Simulation summary

Formula, Symmetry, Case, Method, Cell volume per atom [Å3/atom], measured
wurtzite-derived magnesium germanium nitride, -, -, PET-OMAD-S+D3(BJ) (machine-learned potential), 12, -
LuNiSiN, "P4/nmm, no. 129", -, GGA-PBEsol, 13, -
VWNbRu, "F-43m, no. 216", -, r²SCAN, 15, -
AgCuPbSiTe4, I-4, -, PET-OMat-S (machine-learned potential), 32, -
TaNbCu3Al3, "P4mm, no. 99", +1.5% (001) biaxial strain, HSEsol, 15, -
cesium nitrate (CsNO3), "Pmmn, no. 59", -, r²SCAN, 18, CsNO3 (P31): volume = 18.00 Å³/atom (diffraction)
Rb2CaThS4, P2/m, -, MACE-MPA-0 (machine-learned potential), 30, -
antifluorite distrontium silicide, -, -0.8% (001) biaxial strain, CHGNet 0.3.0 (machine-learned potential), 36, unstrained Sr2Si (Pnma): volume = 33.35 Å³/atom (diffraction)